Task: estimate the HSE12s result for Mg5Pt3 (Cmmm).
Answer: DOS within ~0.2 eV of E$_{F}$ 0.259 states/eV per atom

Task: estimate the PBEsol result for NiCe (Cmcm, No. 63).
Answer: DOS within ~0.2 eV of E$_{F}$ 2.176 states/eV per atom and ⟨v$_{F}$⟩ 1.645 10⁵ m/s

Task: estimate the OFR2 result for rock-salt GaP (Fm-3m).
Answer: DOS within ~0.2 eV of E$_{F}$ 0.535 states/eV per atom and ⟨v$_{F}$⟩ 8.050 10⁵ m/s

Task: estimate the PBEsol result for Co3Al (P4/mmm) (remark: doubtful).
Answer: DOS within ~0.2 eV of E$_{F}$ 1.256 states/eV per atom and ⟨v$_{F}$⟩ 2.145 10⁵ m/s

Q: What does rVV10 give for TaTi2S2Se4 (Cm) (-1.5% biaxial strain in the (001) plane)?
A: The DOS within ~0.2 eV of E$_{F}$ is 0.455 states/eV per atom, the elastic strain energy is 4.106 meV per atom and the mean in-plane stress (negative in compression) is -2.114 GPa.

Q: What does PBEsol give for TiCoPtZn (F-43m) (on the lattice of TiCoNiZn)?
A: The DOS within ~0.2 eV of E$_{F}$ is 0.562 states/eV per atom, the ⟨v$_{F}$⟩ is 3.046 10⁵ m/s, the near-E$_{F}$ spin polarization is 17.58 %, the stiffness matrix element C11 is 316.1 GPa, the stiffness matrix element C12 is 326.5 GPa and the stiffness matrix element C44 is 146.8 GPa.

Task: estimate the r²SCAN result for NbMo3CN3 (P3m1) (+2.4% biaxial strain in the (0001) plane).
Answer: DOS within ~0.2 eV of E$_{F}$ 0.337 states/eV per atom, elastic strain energy 23.02 meV per atom and mean in-plane stress (negative in compression) 14.38 GPa

Q: What does AM05 give for FeMn$_{5}$ (Cmmm, No. 65)?
A: The DOS within ~0.2 eV of E$_{F}$ is 1.257 states/eV per atom, the near-E$_{F}$ spin polarization is -45.17 % and the maximum spin magnetic moment on a single atom is 3.460 μB.

Task: estimate the LDA result for Fe$_{5}$Pt$_{4}$Mn (P4/m, No. 83).
Answer: DOS within ~0.2 eV of E$_{F}$ 1.035 states/eV per atom, near-E$_{F}$ spin polarization -18.77 % and maximum spin magnetic moment on a single atom 2.983 μB

Q: What does optPBE-vdW give for SnZr$_{3}$ (Cmcm, No. 63)?
A: The DOS within ~0.2 eV of E$_{F}$ is 0.795 states/eV per atom.

Task: estimate the revTPSS result for AgCoW$_{2}$ (Pmm2, No. 25).
Answer: DOS within ~0.2 eV of E$_{F}$ 0.827 states/eV per atom and ⟨v$_{F}$⟩ 3.236 10⁵ m/s

Task: estimate the HSE06 result for ordered SrMn$_{2}$Si$_{1.5}$Ge$_{0.5}$ (Amm2, No. 38).
Answer: DOS within ~0.2 eV of E$_{F}$ 0.378 states/eV per atom, near-E$_{F}$ spin polarization 4.99 % and maximum spin magnetic moment on a single atom 3.636 μB

Task: estimate the HISS result for Ba2SnBi5 (I4mm) (on the lattice of Ba2AlBi5).
Answer: DOS within ~0.2 eV of E$_{F}$ 0.401 states/eV per atom

Q: What does r2SCAN-L give for Ti$_{3}$TaC$_{2}$Ge$_{2}$ (Pmm2, No. 25) (uniaxial [001] strain of +1.6%) (remark: doubtful: the average over energy may be far from the value at the Fermi level itself, and can even change the other way)?
A: The DOS within ~0.2 eV of E$_{F}$ is 0.559 states/eV per atom.

Q: What does PBEsol give for W$_{3}$VZr$_{2}$ (P4/mmm, No. 123)?
A: The DOS within ~0.2 eV of E$_{F}$ is 1.315 states/eV per atom, the G$_{VRH}$ is 38.89 GPa, the Young's modulus (Voigt–Reuss–Hill average) is 109.2 GPa, the stiffness matrix element C11 is 249.9 GPa, the stiffness matrix element C12 is 171.7 GPa and the stiffness matrix element C13 is 154.8 GPa.

Task: estimate the rSCAN result for VS$_{2}$ (P4$_{2}$/mnm, No. 136).
Answer: DOS within ~0.2 eV of E$_{F}$ 0.830 states/eV per atom

Task: estimate the SCAN result for Rh$_{2}$V$_{5}$Ta (P$\bar{4}$m2, No. 115) (remark: doubtful: the average over energy may be far from the value at the Fermi level itself, and can even change the other way).
Answer: DOS within ~0.2 eV of E$_{F}$ 0.652 states/eV per atom

Q: What does PBEsol give for TaMnGaC (P-6m2)?
A: The DOS within ~0.2 eV of E$_{F}$ is 0.631 states/eV per atom, the near-E$_{F}$ spin polarization is -14.80 % and the maximum spin magnetic moment on a single atom is 0.710 μB.

Q: What does optB88-vdW give for η-Sn$_{4}$Au (Ccce, No. 68) (remark: doubtful: the k-mesh, or the interpolation on it, may be too coarse)?
A: The DOS within ~0.2 eV of E$_{F}$ is 0.497 states/eV per atom.

Task: estimate the PBEsol result for Zn$_{2}$CdBa (R3m, No. 160).
Answer: DOS within ~0.2 eV of E$_{F}$ 0.739 states/eV per atom, ⟨v$_{F}$⟩ 4.139 10⁵ m/s, G$_{VRH}$ 17.02 GPa, Young's modulus (Voigt–Reuss–Hill average) 44.61 GPa, stiffness matrix element C11 80.32 GPa and stiffness matrix element C12 27.10 GPa

Q: What does rVV10 give for Al$_{2}$Ir$_{2}$FeMnSc$_{2}$ (P$\bar{4}$m2, No. 115)?
A: The DOS within ~0.2 eV of E$_{F}$ is 0.583 states/eV per atom, the near-E$_{F}$ spin polarization is -48.18 %, the G$_{VRH}$ is 76.10 GPa, the Young's modulus (Voigt–Reuss–Hill average) is 194.2 GPa, the stiffness matrix element C11 is 258.3 GPa and the stiffness matrix element C12 is 80.34 GPa.

Q: What does r²SCAN give for CoTiSi (P$\bar{6}$2m, No. 189) ((10$\bar{1}$0) biaxial strain, ε = -3%)?
A: The DOS within ~0.2 eV of E$_{F}$ is 0.706 states/eV per atom, the elastic strain energy is 29.36 meV per atom and the mean in-plane stress (negative in compression) is -12.28 GPa.

Task: estimate the MS0 result for Pd$_{3}$RuGe$_{2}$Si$_{2}$ (P4mm, No. 99) ((001) biaxial strain, ε = -0.75%).
Answer: DOS within ~0.2 eV of E$_{F}$ 0.192 states/eV per atom, near-E$_{F}$ spin polarization 17.71 % and maximum spin magnetic moment on a single atom 0.560 μB

Q: What does HSE06 give for Mo$_{5}$AlTi (Fmm2, No. 42) (under 6 GPa)?
A: The DOS within ~0.2 eV of E$_{F}$ is 0.522 states/eV per atom.

Q: What does PBEsol+SOC give for UBC (Cmcm, No. 63) ((001) biaxial strain, ε = +1.6%)?
A: The DOS within ~0.2 eV of E$_{F}$ is 1.431 states/eV per atom, the elastic strain energy is 8.809 meV per atom and the mean in-plane stress (negative in compression) is 7.156 GPa.

Task: estimate the r2SCAN+rVV10 result for GaTi$_{2}$N (R$\bar{3}$m, No. 166).
Answer: DOS within ~0.2 eV of E$_{F}$ 0.409 states/eV per atom and ⟨v$_{F}$⟩ 3.433 10⁵ m/s

Q: What does LDA give for GaNi$_{3}$Ca$_{2}$ (R$\bar{3}$m, No. 166)?
A: The DOS within ~0.2 eV of E$_{F}$ is 0.499 states/eV per atom.

Task: estimate the PBEsol result for Nb2Se3 (P21/m) (+4.5% shear strain between [001] and [010]).
Answer: DOS within ~0.2 eV of E$_{F}$ 0.441 states/eV per atom, elastic strain energy 6.780 meV per atom and τ 2.462 GPa

Task: estimate the r²SCAN result for In$_{4}$CuSb$_{4}$S (R3m, No. 160) (keeping the CdIn$_{4}$Sb$_{4}$S lattice).
Answer: DOS within ~0.2 eV of E$_{F}$ 0.564 states/eV per atom

Q: What does r²SCAN give for AuCu$_{3}$Pd (Cm, No. 8) (under 12 GPa)?
A: The DOS within ~0.2 eV of E$_{F}$ is 0.294 states/eV per atom.

Q: What does r2SCAN+SOC give for MnP-type MoAs (Pnma, No. 62)?
A: The DOS within ~0.2 eV of E$_{F}$ is 0.539 states/eV per atom.

Task: estimate the r²SCAN result for PdCo (Pnma, No. 62).
Answer: DOS within ~0.2 eV of E$_{F}$ 0.615 states/eV per atom, near-E$_{F}$ spin polarization -63.81 % and maximum spin magnetic moment on a single atom 2.174 μB
As measured, PdCo (alloy, Fm-3m) has an ordered moment of 2 μB (for Co, neutron diffuse scattering).